hexagonal NaSrSb (P-62m) / HSE06@PBE / calculated lowest direct bandgap: 1.668 eV
NbVC2 (P3m1), on the lattice of NbSiC2 / DFT-PBEsol / calculated E_gap: 0.00 eV
L10 TiGa (P4/mmm) / DFT-PBE / density of states within about 0.2 eV of the Fermi energy: 0.731 states/eV per atom / ⟨v_F⟩: 4.135 10⁵ m/s
tetragonal ZrTaB2 (P4/mmm) / DFT-PBEsol / lowest zone-center optical phonon frequency (negative if imaginary): 168.6 cm⁻¹ / ρ_ph(300 K) in the ab plane: 6.251 uOhm cm / phonon-limited electrical resistivity ρ_c at room temperature: 6.222 uOhm cm / λ_e-ph: 0.266 / electronic mean free path at room temperature: 16.56 nm
diamond-cubic Ge (Fd-3m), at 4 GPa / SCAN / V/N: 21.7 A^3/atom [experimental value: Ge (Fd-3m) at ambient pressure: volume = 22.63 Å³/atom (298 K, diffraction)]
AlB2-type MgB2 (P6/mmm), at 5 GPa / DFT-r2SCAN / V/N: 9.3 A^3/atom [experimental value: MgB2 (P6/mmm) at ambient pressure: volume = 9.68 Å³/atom (diffraction)]
FeSe2 (Pa-3) / DFT-PBEsol (remark: without LO-TO splitting) / maximum zone-center phonon frequency (no LO-TO splitting): 314 cm⁻¹
trigonal CdAs2O6 (P-31m), uniaxial strain ε = +2.25% along [0001] / DFT (LDA) / V/N: 11.1 A^3/atom [experimental value: unstrained CdAs2O6 (P-31m): volume = 10.91 Å³/atom (293 K, diffraction)]
cubic ScNi (Pm-3m) / DFT-r2SCAN / calculated E_gap: 0.00 eV
tetragonal LaC2 / DFT-PBEsol / D_calc: 5.471 g cm⁻³ / mean nearest-neighbor separation: 1.735 angstrom / cell parameter a: 3.892 angstrom / lattice parameter c: 6.528 angstrom / average distance from the La site to its 10 nearest neighbors: 2.785 angstrom [experimental value: density = 5.29 g/cm³ (tetragonal, 298 K), a = 3.92, c = 6.56 Å (CaC2 type, tetragonal)]
B2 TiRu (Pm-3m) / DFT-PBEsol / density of states within about 0.2 eV of the Fermi energy: 0.268 states/eV per atom / Drude plasma energy ħω_p averaged over directions: 4.975 eV / direction-averaged resistivity scaling figure of merit (ρ_0λ): 14.48 10⁻¹⁶ Ω m²
3C-SiC (F-43m), +1% uniaxial strain along [001] / GW (G₀W₀@PBE) / calculated E_gap: 2.16 eV [experimental value: unstrained SiC (3C, F-43m): band gap = 2.36 eV (298 K)]